Calculated properties

Task: estimate the DFT-PBEsol result for YAlAs2 (space group P3m1).
Answer: formation energy from the elements -0.58 eV atom⁻¹

Task: estimate the PET-OMAD-S+D3(BJ) (machine-learned potential) result for GeSiC2 (space group P-6m2) (+0.5% uniaxial strain along [1-100]).
Answer: isotropic average of the lattice thermal conductivity tensor at 300 K 37.24 W/(m K), phonon thermal conductivity perpendicular to the c-axis at 300 K 54.74 W/(m K), lattice contribution to the c-axis thermal conductivity at 300 K 2.257 W/(m K) and average κL at 300 K (isotopically pure) 39.13 W/(m K)

Task: estimate the DFT-r2SCAN result for Li2CaMgBr4Cl2 (space group No. 1) (-1% [010] uniaxial strain).
Answer: lowest optical-branch frequency at the BZ center (negative for an imaginary mode) 58.77 cm-1, orientationally averaged electronic relative permittivity εr,∞ 3.046 and mean long-wavelength refractive index 1.745

Task: estimate the DFT (LDA) result for VTe2 (space group No. 186) (remark: doubtful).
Answer: V/N 23.1 Å3/atom
Experiment gives VTe2 (C2/m) a volume of 24.47 Å³/atom (diffraction).